formula, space group, system, method, remark, highest zone-center phonon frequency [cm-1], measured
CoB, Pnma, +0.8% biaxial strain in the (001) plane, GGA-PBEsol, without LO-TO splitting, 701, -
Sc2VMoGa2, P-4m2, -, r²SCAN, without LO-TO splitting, 271, -
Be3HgTe4, "P-43m, No. 215", ε_biax = -3% in the (110) plane, DFT-LDA, without LO-TO splitting, 519, -
Ca3LaFe4C4, "I4mm, No. 107", ε_biax = -1.5% in the (100) plane, HSE, without LO-TO splitting, 721, -
In4GeP2S, I-42m, -, GGA-PBEsol, without LO-TO splitting, 311, -
CuAlO2, Pna21, -, r²SCAN, without LO-TO splitting, 830, "CuAlO2 (rhombohedral delafossite, R-3m): highest zone-centre phonon = 767.2 cm⁻¹ (Raman spectroscopy)"
ordered ZnS0.25Se0.5Te0.25, "C2/m, No. 12", -, PET-OMAD-S (machine-learned potential), without LO-TO splitting, 210, -
Zn4O3S, I-42m, at 4 GPa, GGA-PBEsol, without LO-TO splitting, 514, -
NbNi2Mg, "P4/mmm, No. 123", -, SevenNet-0 (machine-learned potential), without LO-TO splitting, 309, -
InAl5As3Sb3, "P3m1, No. 156", ε_biax = -0.5% in the (11-20) plane, r²SCAN, without LO-TO splitting, 376, -
ordered Cd0.5Hg0.5Se0.25S0.5Te0.25, "Pm, No. 6", under uniaxial strain of +2% in the [010] direction, SevenNet-l3i5 (machine-learned potential), without LO-TO splitting, 239, -
Ag3Cd, "Pm-3m, No. 221", keeping the Ag3In lattice, r²SCAN, without LO-TO splitting, 142, -
Pt3Au2, "P-3m1, No. 164", -, HISS, without LO-TO splitting, 156, -
WC-type molybdenum monocarbide, -, -, PET-OMAD-S (machine-learned potential), without LO-TO splitting, 590, -
La3In2Ga, P-3m1, +0.75% uniaxial strain along [11-20], PET-OMAD-S (machine-learned potential), doubtful: this method may have relaxed the cell to another structure than the given one; without LO-TO splitting, 136, -
MgZnAl, "F-43m, No. 216", -, r²SCAN, without LO-TO splitting, 249, -
Mg2Zn3CdS2Se4, "P1, No. 1", ε_biax = -4.5% in the (100) plane, PET-OMat-S (machine-learned potential), without LO-TO splitting, 369, -
magnesium telluride, "R3m, No. 160", ε_biax = -1% in the (0001) plane, GGA-PBEsol, without LO-TO splitting, 274, -
SrIn5, "F-43m, No. 216", -, DFT-LDA, without LO-TO splitting, 184, -
NaLaTiO4, "P4/nmm, No. 129", -, r²SCAN+D3(BJ), without LO-TO splitting, 923, -
SrAuCuSi2, I-4m2, -0.8% uniaxial strain along [001], r²SCAN, without LO-TO splitting, 373, -
Mg2AlBiO6, "R3, No. 146", -, GGA-PBEsol, without LO-TO splitting, 616, -
ordered CdS0.25Se0.75, "P3m1, No. 156", -, r²SCAN, without LO-TO splitting, 273, -
Rb3AuBr2, "Immm, No. 71", -, SG4, without LO-TO splitting, 80, -
MgGa4O7, "C2/c, No. 15", pressure: 6 GPa, GGA-PBEsol, without LO-TO splitting, 802, -
Li4NI, "P4/nmm, No. 129", -, DFT-LDA, without LO-TO splitting, 715, -
Y2ZrAg3, "P-3m1, No. 164", -, GGA-PBEsol, without LO-TO splitting, 154, -
ordered Sr0.5Ca0.5YAu2Zn2, "C2/m, No. 12", -, MACE-MPA-0 (machine-learned potential), without LO-TO splitting, 161, -
β-GaSe, P63/mmc, at 0.5 GPa, rev-vdW-DF2, without LO-TO splitting, 300, "GaSe (hexagonal layered (beta), P63/mmc) at ambient pressure: highest zone-centre phonon = 306.4 cm⁻¹ (single crystal, Raman scattering)"
NaAlSe2, "C2/c, No. 15", ε_biax = +0.8% in the (001) plane, GGA-PBEsol, without LO-TO splitting, 411, -
VOCl2Br, "C2/m, No. 12", -, PET-OMAD-S+D3(BJ) (machine-learned potential), without LO-TO splitting, 417, -
ordered Cd0.5Zn0.5GeAs2, "I-4, No. 82", -, DFT-LDA, without LO-TO splitting, 270, -